Simulation summary

crystal & space group & system & theory & remark & calculated electronic band gap [eV] & lab value \\
\hline
Nb-W compound NbW & Cmmm, orthorhombic & - & LDA+SOC & - & 0.00 & - \\
yttrium palladium germanide (Y$_2$PdGe) & P2$_1$/m, monoclinic & (110) face, film thickness 10.0 Å & r²SCAN+SOC & - & 0.00 & - \\
Ba4Mg5Y & - & (110) film, about 12 Å thick (on the ordered crystal's own axes), with Sr for the outermost Ba & DFT-PBEsol & - & 0.00 & - \\
RbSnCl$_3$ (rubidium trichlorostannate) & Amm2, orthorhombic & (010) face, film thickness 15.2 Å & hybrid DFT (HSE06) & doubtful: the cells may differ in a second way, such as a distortion that only some of them made, so their differences needn't come from the stated change & 2.94 & - \\
Ca-Ni-Ga compound Ca$_3$Ni$_2$Ga$_4$ & C2/m, monoclinic & (010) face, film thickness 4.3 Å & hybrid DFT (HSE06) & - & 0.00 & - \\
GaAl$_2$PSb$_2$ & Imm2, orthorhombic & - & hybrid DFT (HSE06) & - & 1.11 & - \\
potassium cadmium oxide (K$_2$CdO$_2$) & Pbcn, orthorhombic & - & HISS & - & 3.39 & - \\
LiBeAs & P63mc & - & HISS & - & 2.21 & - \\
vanadium zinc nitride (V$_2$ZnN) & P6$_3$/mmc, hexagonal & (10$\bar{1}$0) face, film thickness 7.4 Å & HISS & - & 0.00 & - \\
CuIrS2 & R-3m & (11-20) surface, 10.7 Å film & DFT-PBEsol & - & 0.22 & - \\
IrB (iridium monoboride) & Pnma, orthorhombic & (010) face, film thickness 3.8 Å & HSEsol & - & 0.00 & - \\
hafnium niobium phosphide (HfNb$_2$P) & Cmcm, orthorhombic & (010) face, film thickness 4.9 Å & hybrid DFT (HSE06) & - & 0.00 & - \\
YScPt2Ag2 & Pm & - & HSE12+SOC & - & 0.00 & - \\
VSn & P6/mmm & (10-11) surface, 7.6 Å film & hybrid DFT (HSE06) & - & 0.00 & - \\
Ca-Pd-Sn compound Ca$_3$Pd$_4$Sn$_2$ & C2/m, monoclinic & - & DFT-PBEsol & - & 0.00 & - \\
Ca3Ni4In4 & I-43m & (001) surface, 11.5 Å film & HISS & - & 0.00 & - \\
PdZrWSe6 & Cm & - & HSEsol & - & 0.00 & - \\
V-W-Cr compound V$_5$W$_4$Cr & P4/mmm, tetragonal & (110) face, film thickness 4.3 Å & HSE12s & - & 0.00 & - \\
Hf-Cu compound Hf$_3$Cu & P4/mmm, tetragonal & - & hybrid DFT (HSE06) & - & 0.00 & - \\
NiPt3Cu12 & Im-3m & - & DFT (r2SCAN) & - & 0.00 & - \\
Sc$_4$SiTe$_3$ & I4/mmm, tetragonal & (100) face, film thickness 11.4 Å & DFT-PBEsol & - & 0.00 & - \\
Zr6Cu2PN & C2/m & - & hybrid DFT (HSE06) & - & 0.00 & - \\
scandium nickel carbide (ScNiC$_2$) & P4/nmm, tetragonal & (100) face, film thickness 6.7 Å & DFT (r2SCAN) & - & 0.00 & - \\
Ba$_2$Ca$_2$SbBiS & I4mm, tetragonal & - & hybrid DFT (HSE06) & - & 1.06 & - \\
CaRuBN & P4/nmm & (100) surface, 7.1 Å film & HSEsol & - & 0.00 & - \\
cesium rubidium manganese oxide (Cs$_2$RbMnO$_4$) & Imm2, orthorhombic & (100) face, film thickness 15.7 Å & hybrid DFT (HSE06) & - & 2.83 & - \\
calcium zinc nitride (Ca$_2$ZnN$_2$) & I4/mmm, tetragonal & - & GW (G0W0 from PBE) & - & 1.44 & optical gap = 1.6 eV (roughly, an indirect gap, at 300 K, by diffuse reflectance, on a polycrystal) \\
nickel hafnium arsenide (NiHfAs$_2$) & P4/nmm, tetragonal & (100) face, film thickness 5.7 Å & hybrid DFT (HSE06) & - & 0.00 & - \\
BeZnGe$_2$N$_4$ & Ama2, orthorhombic & - & PBE0 & - & 3.81 & - \\
In$_3$Al$_2$N$_2$P$_3$ & Imm2, orthorhombic & (010) face, film thickness 5.8 Å & r²SCAN+rVV10 & - & 0.48 & - \\
YCrO4 & I41/amd & - & GAM & - & 0.00 & - \\
RhCoCu2Al6 & P3m1, #156 & - & DFT (r2SCAN) & - & 0.00 & - \\